Simulation summary

Q: What does r²SCAN give for La2Rh4CuNiB2 in I4/mmm?
A: The atomic volume is 15.1 Å3/atom.

Task: estimate the r2SCAN+D3(BJ) result for PbHgBr2I2 in C2/m.
Answer: atomic volume 36.2 Å3/atom

Q: What does HSE06 give for YNiAuZn in R3m, #160 (+1.5% (0001) biaxial strain)?
A: The atomic volume is 18.7 Å3/atom.

Q: What does r²SCAN give for Hf2SiGeO8 in I-4m2?
A: The atomic volume is 11.2 Å3/atom.

Task: estimate the PBEsol result for In2ZnGeN4 in Pm, #6.
Answer: atomic volume 13.5 Å3/atom

Q: What does SCAN give for zinc-blende CdTe in F-43m?
A: The atomic volume is 34.8 Å3/atom.
Measurements on CdTe (F-43m) find a volume of 34.01 Å³/atom (diffraction).

Task: estimate the PBEsol result for Cu2ZnHfSe4 in I-42m.
Answer: atomic volume 22.4 Å3/atom

Task: estimate the Tersoff (force field) result for SiGe in P-3m1, #164 (-0.75% (0001) biaxial strain).
Answer: atomic volume 21.0 Å3/atom

Task: estimate the HSE06 result for Ti3Ru2CoAl3 in P-62m, #189.
Answer: atomic volume 14.4 Å3/atom

Task: estimate the r²SCAN result for Ti4CoIrAl4 in P-1, #2 (remark: doubtful: the cells may be in different spin or electronic states, so their differences needn't come from the stated change).
Answer: atomic volume 15.1 Å3/atom

Q: What does PET-OMAD-S (machine-learned potential) give for SnSiGe2 in Pm, #6?
A: The atomic volume is 24.8 Å3/atom.

Q: What does HSE06 give for Ca2LaTaO6 in C2/m, #12?
A: The atomic volume is 14.3 Å3/atom.

Task: estimate the HSE06 result for chalcopyrite AgAlS2 in I-42d.
Answer: atomic volume 21.4 Å3/atom
When it is measured, the volume is 20.80 Å³/atom (diffraction).

Task: estimate the PET-OMat-S (machine-learned potential) result for Zn5S3SeTe in R3m, #160 (+1.5% (10-10) biaxial strain).
Answer: atomic volume 23.0 Å3/atom

Task: estimate the r²SCAN result for ScCuOS in P4/nmm, #129 (pressurized to 5 GPa).
Answer: atomic volume 13.0 Å3/atom

Q: What does PBEsol give for CaMgPtGaO6 in R3?
A: The atomic volume is 10.9 Å3/atom.

Task: estimate the r²SCAN result for BaZnBO3F in P-6, #174 (+2% (11-20) biaxial strain).
Answer: atomic volume 13.9 Å3/atom
Measurements on unstrained BaZnBO3F (P-6) find a volume of 13.59 Å³/atom (diffraction).

Task: estimate the LDA result for Pb2In2O5 in P4/mmm, #123.
Answer: atomic volume 14.9 Å3/atom

Q: What does r²SCAN give for NaLiTlSb in R3m, #160?
A: The atomic volume is 29.2 Å3/atom.

Q: What does OFR2 give for La2Ta3NbIr4 in C222, #21?
A: The atomic volume is 20.9 Å3/atom.

Q: What does r²SCAN give for BaNiO2 in Cmcm?
A: The atomic volume is 15.7 Å3/atom.
In the lab, it shows a volume of 15.66 Å³/atom (diffraction).

Task: estimate the LDA result for MoWS6 in C2/m, #12.
Answer: atomic volume 18.1 Å3/atom

Q: What does PBEsol give for Heusler MnFe2Si (+0.75% strain applied along the [001] axis)?
A: The atomic volume is 10.5 Å3/atom.
In the lab, unstrained MnFe2Si (Fm-3m) shows a volume of 10.92 Å³/atom (diffraction).

Q: What does r²SCAN give for Sn2GeSi in Pmm2, #25 (pressurized to 0.5 GPa)?
A: The atomic volume is 27.6 Å3/atom.

Task: estimate the vdW-DF-cx result for HfZrSi2As2 in P4mm, #99.
Answer: atomic volume 17.7 Å3/atom

Task: estimate the WC result for Nb5Mo3 in P4/mmm, #123 (pressurized to 6 GPa).
Answer: atomic volume 16.2 Å3/atom

Task: estimate the r²SCAN result for rhombohedral BaTiO3.
Answer: atomic volume 13.0 Å3/atom
In experiments on BaTiO3 (R3m), the volume is 12.84 Å³/atom (diffraction).

Task: estimate the LDA result for NbCo2Cu in Fm-3m, #225 (+0.75% (001) biaxial strain).
Answer: atomic volume 11.7 Å3/atom

Q: What does PBEsol give for Cu2ZnSnS3Se in P1?
A: The atomic volume is 20.2 Å3/atom.

Q: What does PET-OMat-S (machine-learned potential) give for BaPb2F6 in Immm, #71?
A: The atomic volume is 18.8 Å3/atom.

Task: estimate the optB88-vdW result for Rb2SeI4 in I4/mmm.
Answer: atomic volume 45.6 Å3/atom

Q: What does r²SCAN give for LiCuSc2Te4 in I-42m, #121?
A: The atomic volume is 32.0 Å3/atom.